Computed values

## Zn2PN3 (Cmc21)
r²SCAN results
ΔE_f: -0.55 eV per atom

## orthorhombic NaBF4
PET-OMat (a learned potential that was trained on PBE), at its own relaxed structure and not DFT's results
ΔE_f: -2.93 eV per atom
experimental value: formation enthalpy = -1844.7 kJ/mol (298 K)

## Sr(NO3)2 (Pa-3)
rVV10 results
polycrystalline shear modulus G: 13.5 GPa
isotropic Young's modulus: 36.2 GPa
Poisson's ratio of a randomly oriented polycrystal: 0.342
elastic tensor component C11: 48.7 GPa
elastic tensor component C12: 32.8 GPa
elastic tensor component C13: 32.8 GPa
experimental value: shear modulus = 13.8 GPa (298 K, Hill average of single-crystal elastic constants), Young's modulus = 36 GPa (298 K, Hill average of single-crystal elastic constants), Poisson's ratio = 0.347 (293 K, Hill average of single-crystal elastic constants), C11 = 42.55 GPa (293 K, ultrasonic), C12 = 29.46 GPa (298 K)

## hexagonal Cs3As (P6_3cm)
LDA results
ΔE_f: -0.38 eV per atom

## cubic AgSbO3 (Fd-3m), structure relaxed at the r²SCAN level
HSE06 with spin-orbit coupling results
calculated band-gap energy: 2.00 eV
experimental value: optical gap = 2.3 eV (at room temperature, by spectroscopic ellipsometry, on a polished pressed pellet)

## chalcopyrite CdGeP2 (I-42d)
vdW-DF-cx results
unit-cell edge length a: 5.738 Å
lattice parameter c: 10.829 Å
experimental value: a = 5.742, c = 10.772 Å (chalcopyrite)

## YbCl2 (Pbca)
vdW-DF2 results
mean atomic volume: 27.0 Å³ per atom
experimental value: volume = 25.61 Å³/atom (diffraction)

## alpha-La2S3
GGA-PBEsol results
mean atomic volume: 24.1 Å³ per atom
experimental value: volume = 25.78 Å³/atom (diffraction)